Calculated properties

Cu4Ge2HI4Br [#164] by HSE06+D3 => heat of formation -0.23 eV atom⁻¹
Sc15Ru20In4Ga [#1] by r2SCAN => shear modulus 71 GPa, modulus of elasticity 185 GPa
3R-WS2 [R3m], temperature: 300 by Boltzmann equation in r²SCAN+rVV10 => average κ_lat (r2SCAN+vdW, 300 K) 132.8 W m-1 K-1, lattice contribution to the thermal conductivity along the least conducting axis at 300 K, calculated by solving the BTE with the r²SCAN functional 2.67 W m-1 K-1, ratio of maximum to minimum directional lattice thermal conductivity at 300 K from the Boltzmann transport equation with the r2SCAN functional 74.13, mean relative spectral width of the phonon modes at 300 K from Boltzmann transport theory at the r²SCAN level 0.14 %, wave-like tunneling fraction of the lattice thermal conductivity at 300 K from the Boltzmann transport equation with r2SCAN 0.02 % [measured: WS2 (P63/mmc): thermal conductivity = 53 W/(m K) (bilayer)]
BC2P [#122] by evGW0 => theoretical energy gap 2.81 eV
trirutile V2WO6 by r2SCAN => magnetization M 0.00 Bohr magnetons per atom
YAu2Si2 [I4/mmm], spin-orbit: if heavy by Eliashberg theory (on r²SCAN's linear response, with PBEsol's spin-orbit correction) => isotropic Migdal–Eliashberg critical temperature 0.3 K, anisotropic Eliashberg Tc (r2SCAN, with any spin-orbit correction) 0.4 K, electron-phonon coupling parameter λel-ph 0.43, r2SCAN logarithmically averaged phonon energy ħω_log, with the spin-orbit coupling correction if any 12.5 meV, r2SCAN electronic specific heat coefficient γ, including any spin-orbit correction 4.34 mJ/(mol K²), clean-limit λL (r2SCAN, SOC-corrected where applicable) 48 nm
FeCo6Si3 [#11] by r2SCAN => magnetization M 1.01 Bohr magnetons per atom
nitronium hexafluoroantimonate [#65] by r²SCAN+rVV10 => heat of formation -1.80 eV atom⁻¹
Hf3CO4 [#63], temperature: 300 by r2SCAN => largest principal value of the r2SCAN BTE lattice thermal conductivity tensor at 300 K 15.65 W m-1 K-1, r2SCAN-BTE orientationally averaged lattice thermal conductivity at 300 K in the isotopically pure limit 14.36 W m-1 K-1, fractional four-phonon contribution to the inverse lifetime of heat-carrying phonons at 300 K from Boltzmann transport theory at the r2SCAN level 6.0 %, Λ50 at 300 K (phonon BTE, r2SCAN) 91.6 nm, phononic thermal conductivity κph parallel to the crystallographic a axis at 300 K from the BTE at the r2SCAN level 15.20 W m-1 K-1, b-axis lattice thermal conductivity at 300 K from the Boltzmann transport equation with r2SCAN 12.06 W m-1 K-1
ScSbO4 [#65] by r2SCAN => magnetization M 0.00 Bohr magnetons per atom
TaW6(11-20) surface [#166] by r²SCAN+D4 => specific surface energy 3.73 J m⁻²
HfWTe2 [#11] by vdW-DF3-opt2 => magnetization M 0.00 Bohr magnetons per atom
ScAlF6 [#148] by r2SCAN => compression modulus 22 GPa
LuWB4 [#55], temperature: 600, bands: hse06, carriers: holes, doping: 19 by strained cells' levels (r²SCAN, without spin-orbit coupling) => deformation potential constant for holes 3.3 eV
CrTiNbO6 [#149] by r²SCANh => magnetization M 0.00 Bohr magnetons per atom
magnesium tetraphosphide [#15] by r²SCAN+rVV10 => atomic volume 19.4 Å³ per atom [measured: MgP4 (P21/c): volume = 19.46 Å³/atom (diffraction)]
CoFe2S3(010) surface [#44] by r2SCAN => specific surface energy 0.51 J m⁻²
Ti7TaC8 [Fm-3m] by Eliashberg theory (on r²SCAN's linear response, with PBEsol's spin-orbit correction) => r2SCAN electronic specific heat coefficient γ, including any spin-orbit correction 8.15 mJ/(mol K²), anisotropic Eliashberg Tc (r2SCAN, with any spin-orbit correction) 0.0 K, electron-phonon coupling parameter λel-ph 0.30, Tc from the isotropic Eliashberg equations using r2SCAN with any SOC correction applied 0.0 K, λ × mean-squared phonon energy from r2SCAN (SOC correction included, if any) 972 meV², logarithmic average phonon frequency ω_log 46.5 meV
Cu2MnTi2O8 [#31] by r²SCAN+U => crystal density 4.88 g cm⁻³, energy relative to competing phases 69 meV per atom
GaSiAsSe [#164] by vdW-DF3-opt2 => magnetization M 0.00 Bohr magnetons per atom
Sr7Ge5N4(20-1) surface [#11] by r²SCAN+rVV10 => vacuum work function 2.75 eV
Cu4AgSn [#216] by r2SCAN => shear modulus 34 GPa, modulus of elasticity 94 GPa
Nb2RhB2(210) surface [#128] by r2SCAN => vacuum work function 4.55 eV
BaSrZnTe3 [Pnma] by r2SCAN => magnetization M 0.00 Bohr magnetons per atom
HfTiO4 [P2/c], no spin by r2SCAN => atomic volume 10.4 Å³ per atom
GaGeAs [#156] by r²SCAN+rVV10 => phononic thermal conductivity κph parallel to the crystallographic a axis at 300 K from the BTE at the r2SCAN level 40.68 W m-1 K-1, b-axis lattice thermal conductivity at 300 K from the Boltzmann transport equation with r2SCAN 40.68 W m-1 K-1, c-axis lattice thermal conductivity at 300 K from the Boltzmann transport equation with r2SCAN 33.28 W m-1 K-1, Λ50 at 300 K (phonon BTE, r2SCAN) 208.1 nm, r2SCAN-BTE orientationally averaged lattice thermal conductivity at 300 K in the isotopically pure limit 40.06 W m-1 K-1, fractional four-phonon contribution to the inverse lifetime of heat-carrying phonons at 300 K from Boltzmann transport theory at the r2SCAN level 9.1 %
Sc2AsSe [P63/mmc], spin-orbit: if heavy by r2SCAN => r2SCAN resistivity of a square wire of width 8 nm at 300 K, including any spin-orbit correction 31.9 μΩ cm
dimolybdenum nitride [#63] by r2SCAN => heat of formation -0.35 eV atom⁻¹ [measured: Mo2N (phase not stated): formation enthalpy = -19.5 kcal/mol, or -0.282 eV/atom (298.15 K, combustion calorimetry)]
BeGaBO4 [R3], (0001) surface by r2SCAN => specific surface energy 1.38 J m⁻²
Tl4In4(BH4)I7 [Pm] by r²SCAN+rVV10 => magnetization M 0.00 Bohr magnetons per atom
CuZn2GaS4(103) surface [#82] by r2SCAN => specific surface energy 0.68 J m⁻²
beryllium polonide(11-20) surface [#186] by r2SCAN => specific surface energy 0.30 J m⁻²